[PBE] AlN₃Sc₂, (001)-cut slab, thickness ≈ 13 Å, Ga substituted for the outermost Sc: electron affinity = 4.40 eV
[PBE+D3(BJ)] CdTeMoO6 (P-421m): directional harmonic mean hole mass ⟨1/mh*⟩⁻¹ = 1.823 m0
[PBEsol] monoclinic ordered TiSi₀.₅Ge₀.₅ (C2/m, no. 12), substitutional arsenic impurity at the silicon site (As_Si), 25% As doping: DOS within ~0.4 eV of EF = 0.611 states/eV per atom
[PBE] rhombohedral LiNaNbO₆Sb (R3, no. 146), substitutional molybdenum impurity at the antimony site (Mo_Sb), substitution level 1/4: a-axis length = 5.375 Å, cell parameter along the c axis = 13.80 Å, mean dopant–neighbour distance over the 6 closest atoms = 1.981 Å, lattice volume change on a per-atom basis = 0.254 %
[RPBE] monoclinic ordered BeAl₁.₅Ga₀.₅O₄ (Pm, no. 6), substitutional silicon impurity at the aluminum site (Si_Al) (site 2 of 3), substitution level 1/9 (remark: doubtful: it includes the strain energy of another functional's geometry): substitution energy E_sub = 2.69 eV
[LDA] bct carbon (I4/mmm, no. 139), neutral vacancy (V_C), 32-site supercell, all Δμ = 0 relative to the elemental phases: E_f = 6.37 eV; vs experiment: C (graphite, P63/mmc): vacancy formation energy = 7 eV (for C)
[PBE+D3(BJ)] YBiTe3 (R3m), sheet, 2 layers (remark: doubtful): electron affinity = 5.80 eV
[r2SCAN] Al₂CoNi, (110)-cut slab, thickness ≈ 10 Å, Mn substituted for the outermost Al: work function Φ = 4.68 eV
[LDA] cubic ordered InSb₀.₂₅P₀.₇₅ (P-43m, no. 215): volume per atom = 26.9 Å³ per atom
[PBE+D3(BJ)] monoclinic ordered W₀.₅Mo₀.₅S₂ (Cm, no. 8), 2D sheet, 1L: calculated smallest direct gap = 1.792 eV; vs experiment: bulk W0.5Mo0.5S2 (alloy, P63/mmc): smallest direct gap = 1.86 eV (300 K, A exciton transition energy, exciton binding not added)
[HSE06@PBE] rock-salt cesium fluoride(110) surface, thickness t = 8.4 Å: electron affinity = 0.66 eV
[vdW-DF-cx] cubic ordered InSb₀.₇₅As₀.₂₅ (P-43m, no. 215), neutral arsenic-on-indium antisite defect (As_In), 32-atom supercell: total spin moment ms of the cell = 0.001 μB, maximum local spin moment = 0.000 μB
[PET-OMAD-S (machine-learned potential)] trigonal Br₆MgSn₂ (P-31m, no. 162): minimum optical phonon frequency ω_min at the Γ point (imaginary modes negative) = 23.34 cm-1
[PET-OMat-S (machine-learned potential)] AlGaS3 (R3c): ΔHf = -0.75 eV per atom
[PBE] TaNbC2 (P-6m2), neutral Ta-on-Nb antisite, 32-atom cell, from the pure elements: E_f = -0.10 eV
[HSE06@PBE] fluorite calcium fluoride(111) surface, thickness t = 9.4 Å: calculated band-gap energy = 8.74 eV; vs experiment: bulk CaF2 (Fm-3m): band gap = 11.8 eV